{"formula": "CuInPI", "sg": "R3m", "case": "(11-20) surface, 14.5 Å film", "xc": "HSE06+D4", "electron affinity (EA) [eV]": 3.66}
{"formula": "rock-salt calcium monoselenide", "sg": "Fm-3m", "case": "(001) face, 11.9 Å film", "measured": "CaSe (Fm-3m): electron affinity = 2.32 eV (temperature dependence of conductivity and thermionic emission)", "xc": "HSE06@PBE", "electron affinity (EA) [eV]": 2.04}
{"formula": "MgZn3S2Se2", "sg": "P3m1", "case": "(11-20) face, 6.0 Å film", "xc": "r²SCAN+D3(BJ)-ATM", "electron affinity (EA) [eV]": 3.33}
{"formula": "TiSnPtSe6", "sg": "Cm", "case": "atomically thin sheet, 1 layer", "xc": "PBE+D3(BJ)", "electron affinity (EA) [eV]": 4.83}
{"formula": "CaLiAs", "sg": "P-62m", "case": "(10-10) face, 12.4 Å film", "xc": "r2SCAN", "electron affinity (EA) [eV]": 1.88}
{"formula": "arsenic(III) selenide (As2Se3)", "sg": "C2/m", "case": "atomically thin sheet, 3 layers", "xc": "PBE+D3(BJ)", "electron affinity (EA) [eV]": 4.44}
{"formula": "1T-HfSe2", "sg": "P-3m1", "case": "sheet, 3 layers", "xc": "PBE+D3(BJ)", "electron affinity (EA) [eV]": 5.07}
{"formula": "indium sulphide (In2S3)", "sg": "R-3m", "case": "atomically thin sheet, 1 layer", "xc": "r²SCAN+D4", "electron affinity (EA) [eV]": 5.75}
{"formula": "copper silver sulfide (AgCuS)", "sg": "Cmcm", "case": "(010) face, 10.1 Å film", "xc": "PBEsol", "electron affinity (EA) [eV]": 4.54}
{"formula": "SnPt3S2Se6", "sg": "P2/m", "case": "sheet, 1 layer", "xc": "PBE+D3(BJ)", "electron affinity (EA) [eV]": 4.51}
{"formula": "GaAl2P3", "sg": "Imm2", "case": "(010) face, 11.6 Å film", "xc": "HSE06@PBE", "electron affinity (EA) [eV]": 4.08}
{"formula": "lithium selenogallate (LiGaSe2)", "case": "thin (11-20)-oriented layer, about 8 Å thick (on the ordered crystal's own axes)", "xc": "PBE", "electron affinity (EA) [eV]": 4.40}
{"formula": "Si3Ge2Sn", "sg": "P3m1", "case": "(11-20) face, 4.0 Å film, hydrogen-capped", "xc": "LDA", "electron affinity (EA) [eV]": 2.82}
{"formula": "ordered InSe0.5S0.5", "sg": "P-3m1", "case": "atomically thin sheet, 3 layers", "xc": "PBE+D3(BJ)", "remark": "doubtful", "electron affinity (EA) [eV]": 4.83}
{"formula": "orthorhombic BaCl2", "sg": "Pnma", "case": "(001) surface, 18.7 Å film", "xc": "PBEsol+D3", "electron affinity (EA) [eV]": 1.59}
{"formula": "ordered Hf0.5Zr0.5O2", "sg": "I4_1/a", "case": "(110) face, 3.6 Å film", "xc": "RPBE", "electron affinity (EA) [eV]": 2.12}
{"formula": "ordered Cd0.25Zn0.75O", "sg": "P3m1", "case": "(11-20) face, 5.0 Å film", "xc": "PBE", "electron affinity (EA) [eV]": 4.58}
{"formula": "magnesium metasilicate perovskite", "case": "(001) face, 7.1 Å film", "xc": "HSE06@PBE", "electron affinity (EA) [eV]": 2.73}
{"formula": "InGaPSb", "sg": "R3m", "case": "(11-20) face, 8.6 Å film", "xc": "PBE", "electron affinity (EA) [eV]": 3.95}
{"formula": "rock-salt ZnO", "sg": "Fm-3m", "case": "(110) surface, 6.0 Å film", "measured": "ZnO (P63mc): electron affinity = 4.3 eV (quoted as conduction band energy)", "xc": "PBEsol+D3(BJ)", "electron affinity (EA) [eV]": 4.88}
{"formula": "KSbO2", "sg": "C2/c", "case": "(001) face, 11.5 Å film", "xc": "LAK", "electron affinity (EA) [eV]": 2.31}
{"formula": "r-boron nitride", "case": "atomically thin sheet, 1 layer", "measured": "BN (cubic, F-43m): electron affinity = -0.3 eV", "xc": "HSE06", "electron affinity (EA) [eV]": 1.00}
{"formula": "Sc2Se2Te", "sg": "R3m", "case": "atomically thin sheet, 3 layers", "xc": "LDA", "remark": "doubtful", "electron affinity (EA) [eV]": 5.62}
{"formula": "Ga2Al2C3", "sg": "R-3m", "case": "(11-20) surface, 8.4 Å film", "xc": "PBE", "electron affinity (EA) [eV]": 3.92}
{"formula": "SrCdBr4", "case": "sheet", "xc": "PBE", "electron affinity (EA) [eV]": 4.18}
{"formula": "NiAs-type magnesium telluride", "sg": "P6_3/mmc", "case": "(10-10) face, 10.9 Å film", "xc": "PBEsol", "electron affinity (EA) [eV]": 4.26}
{"formula": "VNbO4", "sg": "I41md", "case": "(110) surface, 4.7 Å film", "xc": "PBEsol", "electron affinity (EA) [eV]": 5.04}
{"formula": "GeBi2S2Te2", "sg": "R3m", "case": "atomically thin sheet, 1 layer", "xc": "rev-vdW-DF2", "remark": "doubtful", "electron affinity (EA) [eV]": 5.40}
{"formula": "Sc2InN3", "case": "thin (001)-oriented layer, about 10 Å thick ({110} on the underlying cubic axes), with Y for the outermost Sc", "xc": "HSE06", "electron affinity (EA) [eV]": 1.94}
{"formula": "alpha-molybdic oxide", "sg": "Pnma", "case": "atomically thin sheet, 2 layers", "measured": "MoO3 (Pnma): electron affinity = 6.4 eV", "xc": "PBE", "electron affinity (EA) [eV]": 6.51}
{"formula": "antifluorite dilithium selenide", "case": "(110) face, 8.5 Å film", "xc": "HSE06@PBE", "electron affinity (EA) [eV]": 1.85}
{"formula": "barium fluorogermanate (BaGeF6)", "sg": "R-3m", "case": "(11-20) face, 11.2 Å film", "xc": "vdW-DF-cx", "electron affinity (EA) [eV]": 3.53}